compound & space group & functional & result & experiment \\
\hline
CsAgCl3 & Pm-3m & r²SCAN+rVV10 & volume per atom 26.6 A^3/atom & CsAgCl3 (I4/mmm): volume 28.23 Å³/atom (diffraction) \\
La4C2TeCl2 & P-3m1 & r²SCAN+D4 & formation energy from the elements -1.37 eV per atom & - \\
CsNa₂Pb₂Cl₇ & I4/mmm & r2SCAN meta-GGA & formation energy from the elements -1.76 eV per atom & - \\
Sr₄Fe₂Ga₂O₁₁ & Cmmm & r²SCAN+U & volume per atom 12.0 A^3/atom & - \\
Cu₂ZrCl₆ & P3̄ & HSE06+D3 & calculated smallest direct gap 3.15 eV; calculated density 3.55 g/cm3 & - \\
SrOsSi & P4/nmm & r2SCAN meta-GGA & magnetic moment per atom 0.00 μB per atom & - \\
Fe₃OCl₆ & P1̄ & r²SCAN+U+rVV10 & formation energy from the elements -1.16 eV per atom & - \\
Heusler SmAu₂In & - & DFT (PBE) & bulk elastic modulus 86 GPa & - \\
spinel CdFe₂O₄ & Fd3̄m & DFT (PBE) & formation energy from the elements -1.14 eV per atom & formation enthalpy -1069.8 kJ/mol, or -1.584 eV/atom \\
ordered NiSn₀.₂Si₀.₈ & Cmc2₁ & DFT (PBEsol) & formation energy from the elements -0.51 eV per atom & - \\
BeP₂O₆ & P4₃2₁2 & DD-r²SCANH & calculated electronic band gap 10.62 eV & - \\
RbSmTe₂ & R3̄m & r²SCAN+rVV10 & formation energy from the elements -1.66 eV per atom & - \\
Ni₃S₂ & Cmcm & r2SCAN meta-GGA & formation energy from the elements -0.29 eV per atom & Ni3S2 (R32): formation enthalpy -216 kJ/mol (298 K) \\
CeYSc2O6 & Pmn21 & the free ion's multiplets & free-ion μ_eff of the f ion at 300 K 2.6 μ_B & - \\
high-pressure hexagonal Li₂CO₃ & - & PBE0 & magnetic moment per atom 0.00 μB per atom & - \\
Cs₂Ba₃SnCl₄ & Immm & HSEsol & volume per atom 39.0 A^3/atom & - \\